{"compound": "Zn3CdS4", "space_group": "R3m", "system": "under 0.5 GPa pressure", "measured": "Cd0.25Zn0.75S (alloy, P63mc): band gap = 3.2 eV (film, optical absorption)", "method": "r²SCAN+rVV10", "calculated minimum direct band gap [eV]": 2.053}
{"compound": "Cd8SeTe7", "space_group": "P-42m", "method": "HISS", "calculated minimum direct band gap [eV]": 1.900}
{"compound": "Ga5InAs3Sb3", "space_group": "P3m1", "system": "(0001) plane strained biaxially by +0.8%", "method": "HSE", "calculated minimum direct band gap [eV]": 0.198, "E(ε) − E(0) [meV per atom]": 1.459, "average of the two in-plane principal stresses (tension taken as positive) [GPa]": 1.098}
{"compound": "AsSBr", "space_group": "P63mc", "method": "vdW-DF-C09", "calculated minimum direct band gap [eV]": 1.467}
{"compound": "BaGa2O4", "space_group": "P21", "method": "DD-r²SCANH", "calculated minimum direct band gap [eV]": 6.512}
{"compound": "SnLi2S3", "space_group": "Imm2", "measured": "SnLi2S3 (monoclinic, C2/c): band gap = 2.38 eV", "method": "RS-DDH", "calculated minimum direct band gap [eV]": 3.158}
{"compound": "Al2MgGeO6", "space_group": "R3", "system": "same cell size and shape as MgAl2SnO6", "method": "HSE", "calculated minimum direct band gap [eV]": 5.628}
{"compound": "Sc2S2BrI", "space_group": "Pmm2", "method": "HSE06+D3(BJ)", "calculated minimum direct band gap [eV]": 2.628, "harmonic mean of the directional hole effective masses [m₀]": 0.441, "GH [GPa]": 23.41, "E_VRH [GPa]": 55.99, "Poisson's ratio νH in the Hill approximation": 0.196}
{"compound": "ZrCdAg2S4", "space_group": "I-42m", "system": "-1.5% biaxial strain parallel to (100), zero out-of-plane strain", "method": "GGA-PBEsol", "calculated minimum direct band gap [eV]": 1.395}
{"compound": "NbTaCd4N6", "space_group": "C2", "method": "HISS", "calculated minimum direct band gap [eV]": 2.643, "GH [GPa]": 39.51, "E_VRH [GPa]": 107.6, "Poisson's ratio νH in the Hill approximation": 0.362, "longitudinal sound velocity vl (polycrystalline) [km s⁻¹]": 4.873, "speed of sound (shear waves, polycrystal) [km s⁻¹]": 2.266}
{"compound": "HfBa2S4", "space_group": "I4/mmm", "system": "-2.25% biaxial strain parallel to (001), zero out-of-plane strain", "method": "HISS+SOC", "calculated minimum direct band gap [eV]": 2.017}
{"compound": "Hg2Mg3S2Te3", "space_group": "Imm2", "method": "HSE", "calculated minimum direct band gap [eV]": 1.107, "harmonic mean of the directional hole effective masses [m₀]": 0.343}
{"compound": "Pb5Se4Te", "space_group": "R-3m", "method": "optB88-vdW", "calculated minimum direct band gap [eV]": 0.499}
{"compound": "Mg2CaP2O8", "space_group": "P-3", "system": "same cell size and shape as SrMg2P2O8", "method": "WC", "calculated minimum direct band gap [eV]": 4.693}
{"compound": "HfCs2Cl4Br2", "space_group": "C2/m", "system": "(100) plane strained biaxially by +1%", "method": "HSE", "calculated minimum direct band gap [eV]": 5.011}
{"compound": "PbS2", "space_group": "Pa-3", "method": "rev-vdW-DF2", "calculated minimum direct band gap [eV]": 1.043}
{"compound": "LiNbO3-type TiMgO3", "space_group": "R3c", "measured": "TiMgO3 (R-3): band gap = 3.7 eV (298 K)", "method": "SOGGA11-X", "calculated minimum direct band gap [eV]": 7.517}
{"compound": "LaBa2SbO6", "space_group": "Fm-3m", "system": "same cell size and shape as Ba2HoSbO6", "method": "PBE0", "calculated minimum direct band gap [eV]": 6.881}
{"compound": "AlIn4N5", "space_group": "I-4m2", "method": "LDA", "calculated minimum direct band gap [eV]": 0.184}
{"compound": "PbBeS2", "space_group": "C2/m", "method": "r²SCAN", "remark": "doubtful: it relaxed to a cell whose proportions differ from the given one's by over 8%", "calculated minimum direct band gap [eV]": 1.726}
{"compound": "Zn6CdO7", "space_group": "R3m", "method": "HISS+SOC", "calculated minimum direct band gap [eV]": 2.382}
{"compound": "VBiO5", "space_group": "C2/c", "system": "-0.75% biaxial strain in the (001) plane", "method": "GLLB-SC", "calculated minimum direct band gap [eV]": 2.454}
{"compound": "Li2O", "space_group": "Fm-3m", "method": "WC", "calculated minimum direct band gap [eV]": 5.112}
{"compound": "Be2PN3", "space_group": "Cmc21", "method": "GW (G₀W₀@r²SCAN)", "calculated minimum direct band gap [eV]": 7.062}
{"compound": "PtK2S2", "space_group": "Cmc21", "system": "under 1 GPa pressure", "method": "GW (G₀W₀@PBE)", "calculated minimum direct band gap [eV]": 3.089}
{"compound": "AgSrSCl", "space_group": "P4/nmm", "system": "+2.4% [001] uniaxial strain, lateral dimensions fixed", "method": "HSE", "calculated minimum direct band gap [eV]": 2.073}
{"compound": "In2Zn2MgSe6", "space_group": "P1", "system": "(100) plane strained biaxially by +1%", "method": "GLLB-SC", "calculated minimum direct band gap [eV]": 2.154}
{"compound": "MoCa2O5", "space_group": "C2", "system": "under 3 GPa pressure", "method": "LDA", "calculated minimum direct band gap [eV]": 2.952}
{"compound": "zinc-blende SrO", "space_group": "F-43m", "measured": "SrO (NaCl structure, Fm-3m): smallest direct gap = 5.79 eV (2 K, at X)", "method": "HISS", "calculated minimum direct band gap [eV]": 5.507}
{"compound": "RhLiCs2Cl6", "space_group": "P-3m1", "method": "DD-RSH-CAM", "calculated minimum direct band gap [eV]": 6.026}
{"compound": "BeTe", "space_group": "P42/mnm", "system": "+1% axial strain in the [110] direction", "measured": "unstrained BeTe (F-43m): smallest direct gap = 4.2 eV", "method": "r²SCAN", "calculated minimum direct band gap [eV]": 2.579}
{"compound": "Ca2SnTe3", "space_group": "P-3m1", "method": "M11", "calculated minimum direct band gap [eV]": 5.980}